TlCu2TaS4 (Ama2): calculated and measured properties

Volume
- calculated, r²SCANh: 23.75 Å³/atom
- calculated, PBEsol: 22.38 Å³/atom
- calculated, r²SCAN+rVV10: 22.56 Å³/atom
- calculated, r2SCAN: 23.54 Å³/atom
- calculated, CHGNet 0.3.0 (machine-learned potential): 24.83 Å³/atom
- experiment: 23.07 Å³/atom (diffraction)